Computed values

Calculations on TlVO3 (Pbcm) with SevenNet-l3i5 (machine-learned potential) yield an atomic volume of 18.3 Å³/atom.
With LDA, we obtain for SbAlNP (P3m1) a formation energy of -0.11 eV atom⁻¹.
With PET-MAD-S 1.6+D3(BJ) (machine-learned potential), we obtain for γ-GaSe (R3m) a Hill shear modulus of 19.34 GPa, an E_VRH of 48.50 GPa and an energy relative to the P-6m2 phase of 0.07 meV/atom.
With PBE, we obtain for Ti3MoSi4 (Pm) a formation energy of -0.64 eV atom⁻¹.
With r2SCAN, we obtain for AgPO3 (R3m) an electron effective mass m* of 0.45 m0.
With MACE-MPA-0 (machine-learned potential), we obtain for Nb2CAs MAX phase (P63/mmc) (+0.75% biaxial strain in the (0001) plane) a ΔE vs. the undeformed cell of 1.357 meV/atom and an average in-plane stress (σ_xx + σ_yy)/2 (tensile > 0) of 1.968 GPa.
Calculations on Sn2F3I (Cmcm) (under uniaxial strain of +1% in the [100] direction, other dimensions fixed) with HSE06@PBE yield a calculated lowest direct band-gap energy E_dir of 3.243 eV.
Calculations on Sb2O5 (P21/c) with HSE06 yield a calculated bandgap of 1.90 eV. Experiment gives Sb2O5 (phase not stated) a band gap of 3.0 eV (anodic passive film on the metal).
Calculations on KLaCd2O4 (P4/mmm) (-0.5% uniaxial strain parallel to [100]) with SevenNet-0 (machine-learned potential) yield a ΔE vs. the undeformed cell of 0.124 meV/atom and a longitudinal stress in uniaxial tension (+) or compression (−) of -0.473 GPa.
With SevenNet-0+D3(BJ) (machine-learned potential), we obtain for Mg2ZnCl6 (C2/m) ((100) in-plane biaxial strain of -1%) a ΔE vs. the undeformed cell of 0.691 meV/atom and an average in-plane stress (σ_xx + σ_yy)/2 (tensile > 0) of -0.517 GPa.
With LAK, we obtain for Ge5SiN8 (I-4) (+1% biaxial strain in the (001) plane) an electron effective mass m* of 0.28 m0.
Calculations on ordered Ge0.25Si0.75 (R3m) (under an applied pressure of 0.5 GPa) with GFN1-xTB (tight binding) (remark: without LO-TO splitting) yield a highest Γ-point phonon frequency of 448 cm-1. In experiments on Ge0.25Si0.75 (diamond-type random alloy, Fd-3m), the highest zone-centre phonon is 502 cm⁻¹ (film, 300 K, Raman scattering).